Simulation summary

1. Cs₂K₂Ag₂SbBi [Pm]: PET-MAD-S 1.6 (machine-learned potential) mean atomic volume 39.4 Å^3/atom
2. Hf₃ZrN₄Cl₄ [Cm]: SevenNet-l3i5+D3(BJ) (machine-learned potential) mean atomic volume 17.0 Å^3/atom
3. TiBiRu2O6 [R3]: MACE-MPA-0 (machine-learned potential) mean atomic volume 11.8 Å^3/atom
4. L12 Ni₃Ga: DFT-PBEsol mean atomic volume 11.0 Å^3/atom
5. tantalum oxide (Ta₂O₅) [Pmmn]: SevenNet-l3i5 (machine-learned potential) mean atomic volume 14.2 Å^3/atom; vs measured: Ta2O5 (Pmmm): volume 12.73 Å³/atom (diffraction)
6. Nb2W4Mo [Fmm2]: PET-OMat-S (machine-learned potential) mean atomic volume 16.6 Å^3/atom
7. niobium molybdenum nitride (NbMoN₂) [P-6m2]: DFT-r2SCAN mean atomic volume 10.5 Å^3/atom
8. BN [P-6m2]: DFT (LDA) mean atomic volume 8.7 Å^3/atom; vs measured: BN (F-43m): volume 5.91 Å³/atom (diffraction)